Calculated properties

Within r²SCAN+rVV10, monoclinic RuAsS (P2$_{1}$, monoclinic) is found to have a bulk modulus of 154 GPa.

Within r²SCAN, HfTeO5 (Cc) is found to have a theoretical density of 7.67 g/cm³, an E$_{hull}$ (compound itself excluded from the hull) of 91 meV per atom and an atomisation energy per atom of 5.36 eV/atom.

Within r²SCAN, tetragonal ordered Fe$_{3}$Sn$_{0.5}$Si$_{0.5}$ (P4/mmm, tetragonal) is found to have a theoretical density of 7.91 g/cm³, an E$_{hull}$ (compound itself excluded from the hull) of 95 meV per atom, an atomisation energy per atom of 4.52 eV/atom and a Fermi-level density of states of 0.64 per eV per atom.

monoclinic Sc$_{5}$AsS$_{4}$ (C2/m, monoclinic) was studied in r²SCAN, where its theoretical density equals 3.89 g/cm³, its E$_{hull}$ (compound itself excluded from the hull) equals 13 meV per atom, its atomisation energy per atom equals 5.50 eV/atom and its Fermi-level density of states equals 0.48 per eV per atom.

Within r²SCAN+rVV10, monoclinic AgCrP$_{2}$Se$_{6}$ (C2, monoclinic) is found to have an exfoliation energy of 16.9 meV Å⁻².

a (001)-oriented Cu2HgSnTe3S surface (Cm) was studied in r²SCAN (remark: on the first side of (001), next to Cu and S), where its activation barrier E$_{a}$ for dissociative adsorption of H$_{2}$(g) calculated with the r2SCAN functional equals 1.483 eV, its r2SCAN energy of H$_{2}$ fragments coadsorbed on neighboring sites equals 1.26 eV and its E$_{TS}$ for H$_{2}$ dissociation in r2SCAN equals 1.48 eV.

Within r²SCAN+U, βII-lithium cobalt silicate is found to have a total magnetic moment per atom of 0.00 Bohr magnetons per atom.

Within r²SCAN+rVV10, CdPd3S4 (P42/m) is found to have an atomic volume of 18.7 Å³/atom.

orthorhombic Cu$_{3}$SbS$_{4}$ (Pmn2$_{1}$, orthorhombic) was studied in r²SCAN+rVV10, where its heat of formation equals -0.30 eV/atom. Measurements on Cu3SbS4 (I-42m) find a formation enthalpy of -200 kJ/mol, or -0.259 eV/atom (298 K, EMF).

Within r²SCAN+rVV10, cubic ordered Mg$_{0.25}$Hg$_{0.75}$N (P-43m, cubic) (no spin) is found to have a theoretical density of 9.13 g/cm³, an atomisation energy per atom of 1.78 eV/atom and a Fermi-level density of states of 0.78 per eV per atom.

Within HSE06+D3, ZrSnS3 (Pnma) is found to have a calculated band-gap energy of 1.28 eV. As measured, ZrSnS3 (Pnma) has a band gap of 1.21 eV (powder, optical measurement).

orthorhombic Hf$_{3}$BN$_{2}$ (Immm, orthorhombic) was studied in r²SCAN, where its total magnetic moment per atom equals 0.00 Bohr magnetons per atom.